DFT results

PBEsol run on CsCeCuS3 (Cmcm), La substituting for Ce, 1 in 6 finished: lattice constant a = 4.011 angstrom, length of lattice vector b = 15.02 angstrom, c-axis length = 10.45 angstrom, mean distance between the dopant and its 6 nearest neighbours = 2.819 angstrom, per-atom volume change ΔV/V_0 = 1.290 %
r2SCAN run on Ti4GaC2Se (P-6m2) finished: lattice constant a = 3.167 angstrom, c-axis length = 12.48 angstrom
r2SCAN run on MgLa4Zn (P4/mmm) finished: lattice constant a = 3.922 angstrom, c-axis length = 12.24 angstrom
r2SCAN run on RhPdAgIn (F-43m), Ni at the Pd position (Ni_Pd), 1 out of 8 finished: lattice constant a = 6.370 angstrom, mean distance between the dopant and its 8 nearest neighbours = 2.715 angstrom, per-atom volume change ΔV/V_0 = -0.750 %
r2SCAN run on LiAgAl2Se4 (I-42m), Hg substituting for Ag, 1 in 5 finished: lattice constant a = 5.545 angstrom, c-axis length = 12.53 angstrom, mean distance between the dopant and its 4 nearest neighbours = 2.818 angstrom, per-atom volume change ΔV/V_0 = 1.560 %
r2SCAN run on Mg3AgCu2 (P4/mmm) finished: lattice constant a = 3.138 angstrom, c-axis length = 9.834 angstrom
r2SCAN run on Zr2PtPdAl2 (Amm2) finished: lattice constant a = 5.790 angstrom, length of lattice vector b = 4.536 angstrom, c-axis length = 7.861 angstrom, D_calc = 8.653 g cm⁻³, average nearest-neighbor distance ⟨d_NN⟩ = 2.707 angstrom, average distance from Al to its 11 nearest neighbors = 2.873 angstrom
PBEsol run on Ni2AuZn (P4/mmm) finished: lattice constant a = 3.753 angstrom, c-axis length = 3.591 angstrom
r2SCAN run on La5PSe4 (I4/mmm) finished: lattice constant a = 4.309 angstrom, c-axis length = 30.51 angstrom, D_calc = 6.104 g cm⁻³, average nearest-neighbor distance ⟨d_NN⟩ = 3.015 angstrom, separation of the closest pair of atoms = 2.935 angstrom
r2SCAN run on TiCr2 (Fd-3m), V substituting for Ti, 1 in 8 finished: lattice constant a = 6.803 angstrom, mean distance between the dopant and its 16 nearest neighbours = 2.841 angstrom, per-atom volume change ΔV/V_0 = -0.877 %
r2SCAN run on Hf2Mo2C3 (P-1) finished: lattice constant a = 3.181 angstrom, length of lattice vector b = 5.428 angstrom, c-axis length = 5.581 angstrom
PBEsol run on La2NiO4 (Cmce) finished: lattice constant a = 5.299 angstrom, length of lattice vector b = 12.79 angstrom, c-axis length = 5.353 angstrom; vs experiment: a = 5.442, b = 12.49, c = 5.536 Å (diffraction, on the paper's own axes)
r2SCAN run on Ti5TaAl6 (Cmmm) finished: lattice constant a = 5.623 angstrom, length of lattice vector b = 8.148 angstrom, c-axis length = 8.444 angstrom
HSE06 run on cubic SrSnO3 (Pm-3m) finished: lattice constant a = 4.060 angstrom, D_calc = 6.312 g cm⁻³, average nearest-neighbor distance ⟨d_NN⟩ = 2.198 angstrom, average distance from Sn to its 6 nearest neighbors = 2.030 angstrom; vs experiment: SrSnO3 (orthorhombic, Pnma): density = 6.56 g/cm³ (powder, X-ray density)
r2SCAN run on Co2HfSi2 (I4/mmm), Y substituting for Hf, 1 in 5 finished: lattice constant a = 3.731 angstrom, c-axis length = 9.562 angstrom, mean distance between the dopant and its 16 nearest neighbours = 2.975 angstrom, per-atom volume change ΔV/V_0 = 1.888 %
PBEsol run on Rh2PtNi (P4/mmm) finished: lattice constant a = 3.744 angstrom, c-axis length = 3.781 angstrom
PBEsol run on Fe2B (I4/mcm) finished: lattice constant a = 4.984 angstrom, c-axis length = 4.156 angstrom; vs experiment: a = 5.109, c = 4.249 Å (tetragonal I4/mcm, 0 K)
PBEsol run on WIr, film with its surfaces parallel to the (110) planes, ~8 Å thick finished: lattice constant a = 4.807 angstrom, length of lattice vector b = 5.227 angstrom, average nearest-neighbor distance ⟨d_NN⟩ = 2.590 angstrom, thickness between the outermost atoms = 6.757 angstrom
r2SCAN run on Sr2SnSb2 (P4/mbm) finished: lattice constant a = 8.333 angstrom, c-axis length = 4.726 angstrom
r2SCAN run on CaYAgS3 (C2/m), As substituting for S (next to 4 Ag and 2 Y), 1 in 18 finished: lattice constant a = 17.38 angstrom, length of lattice vector b = 3.868 angstrom, c-axis length = 8.159 angstrom, mean distance between the dopant and its 6 nearest neighbours = 2.653 angstrom, per-atom volume change ΔV/V_0 = 0.538 %
r2SCAN run on Ga4Al2P3As3 (P-4m2), Si at the Ga position (Si_Ga) (site 1 of 2), 1 out of 16 finished: lattice constant a = 3.947 angstrom, c-axis length = 16.54 angstrom, mean distance between the dopant and its 4 nearest neighbours = 2.338 angstrom, per-atom volume change ΔV/V_0 = -0.309 %
r2SCAN run on D024 TiPt3, Ag at the Ti position (Ag_Ti) (site 1 of 2), 1 out of 8 finished: lattice constant a = 5.553 angstrom, c-axis length = 9.079 angstrom, mean distance between the dopant and its 12 nearest neighbours = 2.813 angstrom, per-atom volume change ΔV/V_0 = 0.527 %
PBEsol run on AgBSe2 (P1), Br at the Se position (Br_Se) (site 2 of 4), 1 out of 16 finished: lattice constant a = 4.588 angstrom, length of lattice vector b = 7.258 angstrom, c-axis length = 7.260 angstrom, mean distance between the dopant and its 2 nearest neighbours = 2.068 angstrom, per-atom volume change ΔV/V_0 = 1.201 %
r2SCAN run on PdF2 (Pa-3), In substituting for Pd, 1 in 8 finished: lattice constant a = 5.350 angstrom, mean distance between the dopant and its 6 nearest neighbours = 2.094 angstrom, per-atom volume change ΔV/V_0 = 3.267 %
r2SCAN run on MgZr3Ru4 (C2/m) finished: lattice constant a = 7.915 angstrom, length of lattice vector b = 4.574 angstrom, c-axis length = 7.826 angstrom, D_calc = 8.747 g cm⁻³, average nearest-neighbor distance ⟨d_NN⟩ = 2.734 angstrom, average distance from Ru to its 8 nearest neighbors = 2.789 angstrom
r2SCAN run on SnGeTe2 (Pm), Al at the Ge position (Al_Ge) (site 2 of 2), 1 out of 8 finished: lattice constant a = 4.541 angstrom, length of lattice vector b = 4.319 angstrom, c-axis length = 12.50 angstrom, mean distance between the dopant and its 6 nearest neighbours = 3.001 angstrom, per-atom volume change ΔV/V_0 = -1.174 %
PBEsol run on USb2 (P4/nmm), Si at the Sb position (Si_Sb) (5-fold site), 1 out of 16 finished: lattice constant a = 4.238 angstrom, c-axis length = 8.433 angstrom, mean distance between the dopant and its 5 nearest neighbours = 3.019 angstrom, per-atom volume change ΔV/V_0 = -1.655 %
r2SCAN run on Pd2Zn3 (R-3m), In substituting for Zn (next to 6 Pd and 8 Zn), 1 in 21 finished: lattice constant a = 4.225 angstrom, c-axis length = 13.84 angstrom, mean distance between the dopant and its 14 nearest neighbours = 2.877 angstrom, per-atom volume change ΔV/V_0 = 1.561 %
r2SCAN+rVV10 run on MnPdTe2 (R3m), Bi at the Te position (Bi_Te) (next to 3 Mn and 1 Pd), 1 out of 14 finished: lattice constant a = 4.112 angstrom, c-axis length = 20.96 angstrom, mean distance between the dopant and its 4 nearest neighbours = 2.784 angstrom, per-atom volume change ΔV/V_0 = -0.172 %
r2SCAN run on LaAgGa2Al (I-4m2) finished: lattice constant a = 4.298 angstrom, c-axis length = 11.05 angstrom, D_calc = 6.720 g cm⁻³, average nearest-neighbor distance ⟨d_NN⟩ = 2.707 angstrom, average distance from Al to its 4 nearest neighbors = 2.630 angstrom
r2SCAN run on LiNbO3-type ZnTiO3 (R3c), Mg at the Ti position (Mg_Ti), 25% Mg doping finished: lattice constant a = 5.069 angstrom, c-axis length = 13.88 angstrom, mean distance between the dopant and its 3 nearest neighbours = 2.044 angstrom, per-atom volume change ΔV/V_0 = 0.392 %
PBEsol run on Co3Pd2 (P3m1), Fe substituting for Co (site 6 of 6), 16.7% Fe finished: lattice constant a = 2.621 angstrom, c-axis length = 20.83 angstrom, mean distance between the dopant and its 12 nearest neighbours = 2.627 angstrom, per-atom volume change ΔV/V_0 = 0.712 %